DFT results

[DFT-r2SCAN] CaTa2S4 (Imm2): volume = 20 Å3/atom
[DFT-PBE] TiMoB2 (Amm2): volume = 10 Å3/atom
[DFT-r2SCAN] Zr2CS MAX phase (P63/mmc): volume = 16 Å3/atom [expt.: volume 15.12 Å³/atom (diffraction)]
[DFT-r2SCAN] Na2NiAs2 (Cmcm): volume = 21 Å3/atom
[HSE06+D3] Hf5Se2S13 (P21/m): volume = 20 Å3/atom
[r2SCAN+rVV10] ThNF (P-3m1): volume = 16 Å3/atom
[r2SCAN+U] double perovskite Sr2MgMoO6 (I4/m): volume = 12 Å3/atom [expt.: Sr2MgMoO6 (P-1): volume 12.29 Å³/atom (diffraction)]
[DFT-r2SCAN] Ni2BeGe2 (P-3m1): volume = 12 Å3/atom
[DFT-r2SCAN] Pr3Nb2N6 (I4/mmm): volume = 15 Å3/atom
[DFT-r2SCAN] NaPd3N (Pm-3m): volume = 14 Å3/atom
[r2SCAN+rVV10] CsAgZrSe3 (Cmcm): volume = 28 Å3/atom
[DFT-r2SCAN] ZnGa2TiN4 (P21): volume = 12 Å3/atom
[DFT-r2SCAN] Cd6Ti6TeO20 (P1): volume = 12 Å3/atom
[DFT-r2SCAN] HfB12 (Fm-3m): volume = 8 Å3/atom
[DFT-r2SCAN] Ni3HgSnS2 (R-3m): volume = 16 Å3/atom
[r2SCAN+rVV10] MgAl2Se4 (R-3m): volume = 24 Å3/atom